DFT results

When an AgAs2AuCa2(11-20) slab in P-6m2 (6.6 Å film) is calculated with r2SCAN+SOC, the electron affinity χ is 4.17 eV.
We ran DFT (r2SCAN) on GaMg2 in P-62m and found that its cell length a is 5.445 angstrom and its lattice constant c is 4.660 angstrom.
When a neutral Sn-on-Ir antisite in Sc3Ir2CoSn3 in P-62m (27-atom cell) is calculated with DFT-PBEsol (remark: doubtful), the electronic DOS in a window of about ±0.4 eV centered on the Fermi energy is 0.338 states/eV per atom.
We ran HSE03 on a FeNi6Pd2(010) slab in C2/m (5.3 Å film) and found that its electron work function is 4.30 eV.
When an IrO4Sr(001) slab in C2/c (7.6 Å film) is calculated with DFT-PBEsol, the surface energy γ is 0.64 J/m².
When a NiAs-type barium oxide(11-20) slab (3.7 Å film) is calculated with HSEsol, the electron affinity χ is 0.62 eV. In experiments on BaO (Fm-3m), the electron affinity is 0.57 eV (powder, quoted from Tsou and Hensley).
We ran TM on an AlNbRh2(110) slab in P4/mmm (6.1 Å film) (remark: doubtful: it includes the strain energy of another functional's geometry) and found that its surface energy γ is 2.75 J/m².
When a (100) film of YRh2Ga2 (about 8 Å thick (on the ordered crystal's own axes)) is calculated with WC, the electron work function is 4.03 eV.
We ran DFT (r2SCAN) on Zn_Al (14-fold site) in Al3PtRu2 in Cmmm (1 in 12) and found that its electronic DOS in a window of about ±0.4 eV centered on the Fermi energy is 0.413 states/eV per atom.
When a Sn5Te6(110) slab in C2/m (18.6 Å film) is calculated with DFT (r2SCAN), the electron work function is 4.73 eV.
We ran PBEsol+DMFT on Ru_Si in pyrite-type N2Si (25% Ru) and found that its max. long-lived d moment (PM state) is 1.497 μ_B and its largest instantaneous d-electron local moment is 1.994 μ_B.
When the (110) surface of BaSr2Zn in P4mm (11.4 Å film) is calculated with DFT-PBEsol, the electron work function is 2.62 eV.
We ran HSE12s on a Cu2Y3Zn4(001) slab in C2/m (22.7 Å film) (remark: doubtful: it includes the strain energy of another functional's geometry) and found that its surface energy γ is 1.04 J/m².
We ran SOGGA11 on CoMn2Ni8Pt in P2/m and found that its electronic DOS in a window of about ±0.4 eV centered on the Fermi energy is 1.523 states/eV per atom, its spin polarization near EF is -8.07 % and its maximum site-projected spin moment is 2.949 μ_B.
We ran DFT-PBEsol on Bi3Cu4In4Sb in P-43m and found that its enthalpy of mixing ΔH_mix from the F-43m end members InCuSb and InCuBi is -0.474 meV per atom.
When an AlHf6Mo(100) slab in I4/mmm (9.0 Å film) is calculated with DFT (r2SCAN), the surface energy γ is 1.87 J/m².
When a chromium tetraphosphide(001) slab in C2/c (7.9 Å film) is calculated with DFT (r2SCAN) (remark: doubtful), the surface energy γ is 0.50 J/m².
When a 2D form of CdI2-type cobalt(II) bromide (2 layers) is calculated with vdW-DF-cx+U+SOC, the maximum site-projected spin moment is 2.639 μ_B and the largest orbital moment magnitude on any atom is 0.154 μ_B.
When NiPtTa4 in P4/mcc is calculated with r2SCAN+rVV10, the formation energy from the elements is -0.34 eV per atom.
When neutral Va_Ti (site 4 of 5) in In3PtTi12 in P4/mmm (32-atom cell) is calculated with DFT (r2SCAN), the average displacement of first-nearest-neighbor atoms away from the defect site is -0.065 angstrom and the max. displacement of host atoms is 0.408 angstrom.
When neutral Va_Ta in a sheet of I2OTa (32-atom cell) is calculated with HISS, the total spin magnetic moment of the cell is 1 μ_B and the maximum site-projected spin moment is 0.251 μ_B.
When the (010) surface of Ti2Te3 in C2/m (3.7 Å film) is calculated with TM, the IP is 4.79 eV.
We ran hybrid DFT (HSE06) on a slab model of the (100) surface of Au2InSn (about 8 Å thick ({11-20} on the underlying hexagonal axes), with Sb for the outermost In) and found that its electron work function is 4.67 eV.
When Pb_Nb in B-niobium pentoxide in C2/c (1 in 8) is calculated with hybrid DFT (HSE06) (remark: doubtful), the computed largest Eg near the Fermi energy is 1.851 eV. As measured, undoped Nb2O5 (orthorhombic T-phase, Pbam) has a band gap of 3.42 eV (powder, UV-vis spectroscopy).
When the (010) surface of BaPt2GeBi in P21/m (9.3 Å film) is calculated with HSE12, the computed VBM–CBM gap is 0.00 eV.
We ran HSE12 on the (110) surface of Mg4Ga2N in I41/amd (4.5 Å film) (remark: doubtful: it includes the strain energy of another functional's geometry) and found that its surface energy γ is 1.14 J/m².
When a 2D form of Mo2Se3Te3W in Cm (1 layer) is calculated with MS0 (remark: doubtful: it includes the strain energy of another functional's geometry), the formation energy from the elements is -0.38 eV per atom.
When Cd5S4Se in R-3m is calculated with HISS, the computed largest Eg near the Fermi energy is 1.085 eV and the computed E_gap (HOMO-LUMO) is 1.085 eV.
We ran r2SCAN+rVV10 on a Ni3Rh(111) slab in Pm-3m (6.2 Å film) and found that its electronic DOS in a window of about ±0.2 eV centered on the Fermi energy is 0.895 states/eV per atom, its spin polarization near EF is -60.69 % and its maximum site-projected spin moment is 1.059 μ_B.
We ran hybrid DFT (HSE06) on Rb substituting for Cs in Cs2ZnS2 in Ibam (1 in 12) and found that its computed largest Eg near the Fermi energy is 3.648 eV and its computed E_gap (HOMO-LUMO) is 3.648 eV.
When neutral Ge_i in Ba3Ge4 in Cmmm (28-atom cell, Ba-rich) is calculated with DFT-PBEsol, the energy of formation is 1.70 eV.
We ran DFT (r2SCAN) on Al_In (next to 2 As and 2 P) in AsGa5In2P6 in P1 (1 in 4) and found that its computed largest Eg near the Fermi energy is 1.740 eV and its computed E_gap (HOMO-LUMO) is 1.740 eV.